Computed values

According to LDA, In7GaP6As2 [Pm] has a length of lattice vector a of 7.126 Å, a cell length b of 4.119 Å, a lattice constant c of 13.64 Å, a calculated density of 5.093 g/cm³, a ⟨d<sub>NN</sub>⟩ of 2.484 Å and a β (conventional cell) of 99.99 degrees. At the PBE level, hexagonal BaVSe<sub>3</sub> (moments aligned ferromagnetically) shows a length of lattice vector a of 7.012 Å, a lattice constant c of 5.980 Å, a calculated density of 5.546 g/cm³ and a ⟨d<sub>NN</sub>⟩ of 2.715 Å. Measurements on BaVSe3 (P63/mmc) find a = 6.999, c = 5.862 Å (295 K). According to PBE, Sc2InN3 [P-3m1] has a length of lattice vector a of 3.255 Å, a lattice constant c of 7.870 Å, a calculated density of 5.675 g/cm³, a ⟨d<sub>NN</sub>⟩ of 2.273 Å, a shortest N nearest-neighbour distance of 2.255 Å and a longest N bond length in the first coordination shell of 2.336 Å. At the PBE level, tetragonal TiWO<sub>5</sub> [No. 107] (under 8 GPa) shows a length of lattice vector a of 5.142 Å, a lattice constant c of 8.855 Å, a calculated density of 4.422 g/cm³, a ⟨d<sub>NN</sub>⟩ of 1.833 Å and an average distance from the Ti site to its 5 nearest neighbors of 1.861 Å. At the PBE+D3(BJ) level, 1T-SnSe<sub>2</sub> [No. 164] (ε_[1-100] = -1%, uniaxial) shows a length of lattice vector a of 3.814 Å, a lattice constant c of 6.034 Å, a calculated density of 6.005 g/cm³, a ⟨d<sub>NN</sub>⟩ of 2.719 Å, a shortest Sn nearest-neighbour distance of 2.719 Å and a longest Sn bond length in the first coordination shell of 2.731 Å. Measurements on unstrained SnSe2 (CdI2 type (C6), P-3m1) find a = 3.799 Å. Measurements on unstrained SnSe2 (trigonal, P-3m1) find a density of 6.01 g/cm³. According to PBE, monoclinic ordered Ga<sub>0.5</sub>Al<sub>0.5</sub>NO<sub>4</sub> [No. 5] ((001)-plane biaxial strain: +1.6%) has a length of lattice vector a of 6.333 Å, a cell length b of 6.559 Å, a lattice constant c of 6.543 Å, a calculated density of 3.088 g/cm³, a ⟨d<sub>NN</sub>⟩ of 1.458 Å and a shortest Ga nearest-neighbour distance of 1.872 Å. At the PBEsol level, orthorhombic BaCaNI [No. 25] shows a length of lattice vector a of 3.958 Å, a cell length b of 4.202 Å, a lattice constant c of 7.805 Å, a calculated density of 4.072 g/cm³ and a ⟨d<sub>NN</sub>⟩ of 2.576 Å. At the PBEsol level, tetragonal ordered PbZr<sub>0.5</sub>Ti<sub>0.5</sub>O<sub>3</sub> [No. 87] ((001)-plane biaxial strain: +1.6%) shows a length of lattice vector a of 5.745 Å, a lattice constant c of 8.025 Å, a calculated density of 8.143 g/cm³, a ⟨d<sub>NN</sub>⟩ of 2.118 Å, a shortest Zr nearest-neighbour distance of 2.071 Å and a longest Zr bond length in the first coordination shell of 2.111 Å. According to PBE, orthorhombic CaTi<sub>2</sub>O<sub>5</sub> [No. 59] (under 15 GPa) has a length of lattice vector a of 3.733 Å, a cell length b of 11.47 Å, a lattice constant c of 4.043 Å, a calculated density of 4.140 g/cm³, a ⟨d<sub>NN</sub>⟩ of 1.890 Å and a shortest Ti nearest-neighbour distance of 1.734 Å. At the PBEsol level, LaCuOS [P4/nmm] (+2% biaxial strain in the (001) plane) shows a length of lattice vector a of 4.015 Å, a lattice constant c of 8.194 Å, a calculated density of 6.299 g/cm³, a ⟨d<sub>NN</sub>⟩ of 2.373 Å, a shortest S nearest-neighbour distance of 2.392 Å and a longest S bond length in the first coordination shell of 2.392 Å. In experiments on unstrained LaCuOS (ZrCuSiAs type, P4/nmm), a = 3.993, c = 8.553 Å. In experiments on unstrained LaCuOS (P4/nmm), the density is 6.14 g/cm³ (measured density). According to PBEsol, rhombohedral ordered W<sub>0.5</sub>Mo<sub>0.5</sub> [No. 166] (under 6 GPa) has a length of lattice vector a of 2.946 Å, a lattice constant c of 12.46 Å, a calculated density of 14.88 g/cm³ and a ⟨d<sub>NN</sub>⟩ of 2.684 Å. According to PBEsol, AlTaO4 [Pbcn] (-1% biaxial strain in the (010) plane) has a length of lattice vector a of 4.430 Å, a cell length b of 11.39 Å, a lattice constant c of 4.719 Å, a calculated density of 7.584 g/cm³, a ⟨d<sub>NN</sub>⟩ of 1.881 Å and a shortest Ta nearest-neighbour distance of 1.915 Å. In the lab, AlTaO4 (Pbcn) shows a = 4.473, b = 11.308, c = 4.775 Å (diffraction, on the paper's own axes). In the lab, unstrained AlTaO4 (alumotantite, Pbcn) shows a density of 7.47 g/cm³.